Simulation summary

formula; space group; experiment; method; remark; ΔEf [eV atom⁻¹]
AgCdGaSe3 (silver cadmium gallium selenide); Cc; -; DFT (PBEsol); -; -0.4
intermetallic CoCu2Al4; Cm; -; DFT (LDA); doubtful: it includes the strain energy of another functional's geometry; -0.2
Ni2In3; P-3m1; formation enthalpy = -104 kJ/mol (at 298 K); SevenNet-0 (machine-learned potential); -; -0.2
Ti9Zn3CN2; P-3m1; -; PET-MAD-S 1.6 (machine-learned potential); -; -0.8